| compound | space group | measured | theory | remark | result |
|---|---|---|---|---|---|
| tetragonal HfZr₂TiO₈ | P4̄2m | - | DFT (PBE) | doubtful | reciprocal of the direction-averaged inverse hole effective mass 2.321 m0 |
| c-hafnia | - | - | DFT-LDA | - | total energy with respect to the Pca21 structure 38.71 meV/atom |
| L10 NiFe | P4/mmm | - | DFT (PBEsol) | without LO-TO splitting | highest-frequency Γ mode without LO–TO splitting 300 1/cm |
| rhombohedral InGa₂AlAs₄ | R3m | - | DFT (PBE) | - | volume per atom 25 Å^3/atom |
| BaPbSn2O6 | P4/mmm | - | WC | - | electron band mass 0.18 m0 |
| hexagonal WPtS₄ | P6̄m2 | - | LDA (VWN) | - | near-Fermi-level density of states (DOS, window half-width ≈ 0.2 eV) 0.532 states/eV per atom |
| orthorhombic CaNiB₃O₇ | Cmme | - | r2SCAN meta-GGA | - | maximum spin magnetic moment on a single atom 0.950 μB |
| trigonal GaAl₂N₃ | P3m1 | GaAl2N3 (alloy, P63mc): band gap 4.87 eV (film, optical transmittance and reflectance) | r2SCAN+D3(BJ) | - | theoretical Eg^dir 3.679 eV |